formula  symmetry  case  method  remark  result  measured
Mg5InAl9Te20  I-4  (121) surface  r2SCAN+rVV10  -  surface energy per unit area 0.50 J/m²  -
YOF  P21/c  -  r2SCAN meta-GGA  -  calculated electronic band gap 5.61 eV  YOF (R-3m): band gap = 7.2 eV (powder)
NaHfS2(0001) surface  P63/mmc  -  r2SCAN meta-GGA  -  surface energy per unit area 0.59 J/m²  -
LaPd5Sb(0001) surface  R-3  -  the study of adsorption in the RPA (on RPBE's orbitals and structures)  -  E_top − E_other for CO (RPA, most favorable other site) -0.02 eV  -
Sr3Y8CrF32  Pm  -  r2SCAN0  -  enthalpy of formation -4.40 eV atom⁻¹  -
Tl2Sn2S5  C2/c  (11-1) surface  r2SCAN+rVV10  -  surface energy per unit area 0.34 J/m²  -
Mg3Mo7O24  P21  -  r2SCAN+U  -  G 23 GPa; Young's modulus 52 GPa  -
luzonite Ga0.75Al0.25As  -  -  HSE06 hybrid DFT  -  calculated electronic band gap 1.74 eV  Ga0.75Al0.25As (alloy, F-43m): band gap = 1.81 eV (film, 300 K, direct, reflectivity)
Ta2W6CoAl  P4/mmm  -  r2SCAN meta-GGA  the magnetic order is undecided  maximum local magnetic moment 1.67 μ_B; saturation magnetization 0.17 T; magnitude of the spin polarisation P at the Fermi energy 2 %; E(lowest non-FM order) − E(FM) 3 meV per magnetic atom  -
BaPa2P4  I-42d  -  DFT (PBEsol)  -  crystallographic density Dx 7.81 g/cm3; ΔE vs. competing phases 134 meV/atom; total DOS at the Fermi energy 0.15 per eV per atom  -
Tl2WOS3  Pnma  -  HSE06+D3  -  enthalpy of formation -0.78 eV atom⁻¹  -
Co3O4  Fd-3m  -  r2SCAN+U  -  crystallographic density Dx 6.05 g/cm3  density = 6.07 g/cm³ (spinel)
CaTi2O4-type MgAl2O4  -  -  r2SCAN meta-GGA  -  calculated electronic band gap 6.16 eV  -
CsCuHfSe3  Pnma  -  r2SCAN+rVV10  -  crystallographic density Dx 6.27 g/cm3; ΔE vs. competing phases 7 meV/atom; cohesive energy per atom 4.59 eV atom⁻¹  -
BaIr4Al5  P4/nmm  -  r2SCAN+rVV10  -  average volume per atom 18.8 Å3/atom  -
SrHfO3(100) surface  Pnma  -  r2SCAN meta-GGA  -  surface energy per unit area 1.45 J/m²  -
InGa7O11F2  C2/m  -  r2SCAN meta-GGA  -  crystallographic density Dx 5.86 g/cm3; ΔE vs. competing phases 41 meV/atom; cohesive energy per atom 4.72 eV atom⁻¹  -
KAl7Si2F30  R-3  -  r2SCAN meta-GGA  -  net spin moment 0.00 μB per atom  -
La5Nd2O10  R-3m  -  r2SCAN meta-GGA  -  crystallographic density Dx 6.83 g/cm3; ΔE vs. competing phases 41 meV/atom; total DOS at the Fermi energy 0.14 per eV per atom  -
CaBiNiSbO6  Pc  -  HSE06 hybrid DFT  -  maximum local magnetic moment 1.73 μ_B; saturation magnetization 0.00 T; E(lowest non-FM order) − E(FM) -4 meV per magnetic atom  -
ordered Hg0.2Cd0.8Te  R3m  -  derived from HSE06, and from the study of doping limits (r2SCAN+rVV10, against HSE06's band edges)  -  width of the Fermi-level window between the doping limits 1.40 eV  -
Hf3C2Te  P63/mmc  -  r2SCAN meta-GGA  -  area-weighted mean surface energy from the Wulff construction 1.18 J/m²; dominant facet family's share of the equilibrium crystal shape (ECS) area 51 %; degree of flatness of the equilibrium particle shape 2.3; elongation of the equilibrium crystal shape 1; ECS sphericity 0.81; energy of formation for a particle 5 nanometres in size -0.800 eV atom⁻¹  -
KB4CN3(001) surface  Cmcm  -  r2SCAN meta-GGA  -  VBM depth below vacuum 1.18 eV  -
Rb4CdW2O6F6  R-3m  -  derived from HSE06, and from the study of self-trapping (r2SCAN+rVV10, with the carrier's self-interaction removed), with any spin-orbit correction  -  calculated bandgap with any SOC correction, minus the depth of the hole polaron level 2.37 eV  -
CaHf3N4  P63/mmc  -  r2SCAN meta-GGA  -  bulk elastic modulus 224 GPa  -
rocksalt BaO  -  -  derived from a search for surface states (r2SCAN)  -  surface-to-bulk band gap ratio (semilocal DFT) 100 %  -
Li6MgTe4  R-3m  -  r2SCAN+rVV10  -  energy of the next band above the CBM at the same k-point, relative to the CBM 0.50 eV; closest approach in energy of the top valence band to the next lower band around the VBM 0.03 eV; mh* along the lightest direction 0.29 mₑ; mh* along the heaviest direction 1.97 mₑ; energy separation between the VBM and the opposite-spin valence band edge 0.00 eV; energy separation between the highest and second-highest valence bands at the VBM k-point 0.12 eV  -
CaPd2As2  I4/mmm  -  r2SCAN meta-GGA  -  bulk elastic modulus 98 GPa  -
Li2Ga2TiGeO8  P2221  -  derived from the study of a defect (r2SCAN, against HSE06's band edges), and from the study of self-trapping (r2SCAN, with the carrier's self-interaction removed)  -  energy cost of replacing a hole with a proton -1.38 eV  -
NaAg2Mg2Ga3S8  P2  -  HSE06 hybrid DFT  -  enthalpy of formation -0.95 eV atom⁻¹  -
Sc3SiSe2  C2/c  -  r2SCAN meta-GGA  -  average volume per atom 20.5 Å3/atom  -
ordered Mg0.9375Zn0.0625S  P-42m  -  r2SCAN meta-GGA  -  net spin moment 0.00 μB per atom  -